Calculated properties

Compound; Symmetry; Case; measured; Theory; Result
LiAgO2; Cmme; -; -; r2SCAN+rVV10; volume 11.0 Å³ per atom
P1 V1 Zr1; Pnma; -; volume = 15.39 Å³/atom (diffraction); DFT (r2SCAN); volume 15.3 Å³ per atom
Li1 P2 S6 Tl1; P312; -; -; optB86b-vdW; "density 3.60 g/cm³; energy above competing phases 46 meV/atom"
Ba2 Ca1 Cr1 O6; Fm-3m; -; -; DFT (r2SCAN); "density 5.56 g/cm³; energy above competing phases 98 meV/atom; cohesive energy 5.32 eV/atom"
BaGdSb; I4/mmm; -; -; DFT (PBE); "density 6.28 g/cm³; energy above competing phases 14 meV/atom; cohesive energy 3.63 eV/atom; states at Fermi level 1.31 per eV per atom"
La1 Pb2; I4_1/amd; -; -; DFT (r2SCAN); theoretical band gap 0.00 eV
Ge1 Se1 Th1; P4/nmm; (001) face; -; r2SCAN+rVV10; surface energy 0.57 J/m²
Na3LaH2O2; R-3m; -; -; DFT (r2SCAN); theoretical band gap 4.41 eV